When MgZnGa in F-43m, No. 216 is calculated with GAM, the compression modulus is 37 GPa. When AgAlSe2 in P-4m2, No. 115 is calculated with WC (remark: doubtful: it includes the strain energy of another functional's geometry), the energy relative to the I-42d phase is 35.01 meV per atom. When Mg3ZnO4 in Pmmm is calculated with BLYP, the calculated minimum direct band gap is 3.230 eV. When Sr2NF in R-3m, No. 166 is calculated with GLLB-SC, the average electron effective mass is 0.41 m0. We ran DFT-HSE06 on MgTaAu2 in Pmmm (on the lattice of MgTaIr2) and found that its calculated band-gap energy is 0.00 eV. When Ta4W5 in P-3m1 is calculated with DFT (LDA), the volume is 16.0 Å³/atom. When Co2Sn3Si in Pn-3m is calculated with DFT-PBEsol (remark: doubtful: the cell and its end members may not have kept one structure), the energy relative to the composition-weighted average of CoSi2 and CoSn2 in their Fm-3m forms is 139.8 meV per atom. When Ca3MgCu2 in P4/mmm, No. 123 ((100) biaxial strain, ε = +1%) is calculated with BEEF-vdW, the calculated band-gap energy is 0.00 eV. When HfV2Si6 in C222, No. 21 is calculated with DFT-r2SCAN, the mean density of states in a window of roughly ±0.2 eV centred on EF is 0.283 states/eV per atom. When In2GaBSbP3 in Pmm2, No. 25 is calculated with DFT-PBEsol, the longitudinal sound velocity vl (polycrystalline) is 5.106 km s⁻¹, the vt (polycrystal) is 2.875 km s⁻¹ and the ΘD (elastic) is 340.0 K. When Sc2In2YN5 in C2/m, No. 12 is calculated with DFT-r2SCAN, the calculated minimum direct band gap is 1.877 eV. We ran DFT-HSE06 on Mg2CdZnTe4 in Pmm2 (+3.38% shear strain between [010] and [100]) and found that its calculated band-gap energy is 2.34 eV. When Ba2Mg2Al in C2/m is calculated with DFT (LDA), the calculated band-gap energy is 0.00 eV. When Ti2TaAl3 in P-3m1, No. 164 is calculated with DFT-r2SCAN, the ρλ along the c-axis is 13.89 10⁻¹⁶ Ω m². When Mg2CdZnO4 in Amm2 is calculated with DFT-PBEsol (remark: doubtful), the one-third of the trace of the high-frequency dielectric tensor is 4.210, the average κL at 300 K is 17.16 W m⁻¹ K⁻¹, the isotropic average of the lattice thermal conductivity tensor at 300 K in the absence of isotopic disorder is 18.02 W m⁻¹ K⁻¹ and the orientationally averaged refractive index in the long-wavelength limit is 2.052. When Co2SbAsTe2 in P21, No. 4 is calculated with DFT-PBEsol, the formation energy from the elements is -0.26 eV per atom. We ran rev-vdW-DF2 on Ti3TaN in Pm-3m, No. 221 and found that its mean density of states in a window of roughly ±0.2 eV centred on EF is 0.581 states/eV per atom. We ran DFT-r2SCAN on HfAsBi in P4/nmm, No. 129 and found that its volume is 23.9 Å³/atom. When HfSn2Te6 in P-3m1, No. 164 ((0001) plane strained biaxially by +2%, remaining dimensions unchanged) is calculated with rVV10, the mean density of states in a window of roughly ±0.2 eV centred on EF is 0.536 states/eV per atom, the strain energy per atom is 5.985 meV per atom and the average in-plane normal stress (+ tensile, − compressive) is 1.327 GPa. When Y2S3 in P-3m1, No. 164 is calculated with HSE06+D3(BJ), the calculated band-gap energy is 2.59 eV. Experimentally, Y2S3 (monoclinic, P21/m) has a band gap of 2.58 eV. When rock salt AlN (uniaxial strain ε = -1.6% along [111]) is calculated with PBE0, the calculated minimum direct band gap is 8.065 eV. In experiments on AlN (F-43m), the smallest direct gap is 5.93 eV (film, spectroscopic ellipsometry). When Cd2Hg2SSe2Te in C2 is calculated with LAK (remark: doubtful: it includes the strain energy of another functional's geometry), the energy relative to the composition-weighted average of Cd4SSe2Te and Hg4SSe2Te in their I-42m forms is 3.128 meV per atom. We ran DFT-PBEsol on ordered ScP0.25As0.75 in Cmmm, No. 65 (uniaxial strain ε = +1.5% along [010]) (remark: without LO-TO splitting) and found that its highest-frequency Γ mode without LO–TO splitting is 299 cm-1. We ran PET-OMat-S (machine-learned potential) on Mg3VO4 in P2/c, No. 13 ((100) biaxial strain, ε = -3.6%) (remark: without LO-TO splitting) and found that its highest-frequency Γ mode without LO–TO splitting is 597 cm-1. When InGaAlP3 in P63mc, No. 186 is calculated with HSE12, the calculated band-gap energy is 2.07 eV. When Na3AgF3Br in Pm-3m, No. 221 is calculated with DFT-HSE06, the average electron effective mass is 0.48 m0. When Lu2NbVO8 in I-4 is calculated with DFT-PBEsol (remark: doubtful: the cell and its end members may not have kept one structure), the energy relative to the composition-weighted average of LuVO4 and LuNbO4 in their I41/a forms is 5.747 meV per atom. When Ba4P2IBr in P2/m is calculated with PET-OMat-S (machine-learned potential), the compression modulus is 24 GPa. When hexagonal close-packed Mn is calculated with PBEsol+DMFT, the largest long-lived d-shell local moment in the paramagnetic state is 0.411 μB, the maximum equal-time d-shell moment is 2.076 μB and the m*/m_band is 1.547. We ran HSE06+D3 on ordered Hf0.5Zr0.5Cl2 in Pm, No. 6 and found that its volume is 21.3 Å³/atom. When V3Mo3Ge2 in R32, No. 155 is calculated with DFT-r2SCAN, the ab-plane electron-phonon resistivity at 300 K is 49.71 uOhm cm, the 300 K lattice-scattering resistivity along c is 46.40 uOhm cm, the electron-phonon mass enhancement parameter λ is 0.391 and the electron mean free path (EMFP) at 300 K is 4.129 nm. When Pb5SnS4Se2 in P-3m1, No. 164 ((11-20) biaxial strain, ε = -1.2%) is calculated with DFT-r2SCAN (remark: without LO-TO splitting), the highest-frequency Γ mode without LO–TO splitting is 232 cm-1.